| formula | space group | case | method | remark | calculated band gap [eV] | measured |
|---|---|---|---|---|---|---|
| rhombohedral Ta6Al7 | R-3m, #166 | uniaxially strained by -3% along [11-20], zero transverse strain | r2SCAN | - | 0.00 | - |
| Ga2AlP3 | Cm | -1% biaxial strain in the (010) plane | WC | - | 1.31 | - |
| monoclinic SnSe2 (tin diselenide) | C2/c, #15 | - | LDA | doubtful: the gap is so narrow that the bands may be crossed or inverted | 0.10 | SnSe2 (P-3m1): band gap = 1.2 eV (300 K, optical absorption) |
| KYbBr3 | Pm-3m | - | r2SCAN+SOC | 4f levels left out | 4.51 | - |